{"compound": "Co4FeLiO8", "space_group": "#216", "method": "r²SCAN+U", "atomic volume [Å^3/atom]": 9.2}
{"compound": "CaH6Ni2Sr", "space_group": "#123", "method": "r2SCAN meta-GGA", "atomic volume [Å^3/atom]": 9.2}
{"compound": "CuLi2S2Se2V", "space_group": "#3", "method": "r2SCAN meta-GGA", "atomic volume [Å^3/atom]": 24.9}
{"compound": "Zn3H2I4", "space_group": "Fdd2", "method": "HSE06 hybrid DFT", "atomic volume [Å^3/atom]": 37.3}
{"compound": "AlGeO3", "space_group": "P63/mcm", "method": "HSE06 hybrid DFT", "atomic volume [Å^3/atom]": 11.7}
{"compound": "AlMoZn2", "space_group": "#139", "method": "GGA-PBEsol", "atomic volume [Å^3/atom]": 14.2}
{"compound": "AlGdO6W", "space_group": "#33", "method": "r2SCAN meta-GGA", "atomic volume [Å^3/atom]": 11.2}
{"compound": "KTl3Te2SeS", "space_group": "P21", "method": "optB86b-vdW", "atomic volume [Å^3/atom]": 30.4}
{"compound": "δ-lithium aluminum oxide", "method": "r2SCAN meta-GGA", "atomic volume [Å^3/atom]": 7.8, "experiment": "LiAlO2 (P41212): volume = 10.43 Å³/atom (345 K, diffraction)"}
{"compound": "BeGe2Y", "space_group": "#63", "method": "r²SCAN+rVV10", "atomic volume [Å^3/atom]": 17.6}
{"compound": "GeO4Sn", "space_group": "#14", "method": "r2SCAN meta-GGA", "atomic volume [Å^3/atom]": 10.6}
{"compound": "Cs4FeO6Pb", "space_group": "#38", "method": "r²SCAN+U", "atomic volume [Å^3/atom]": 20.9}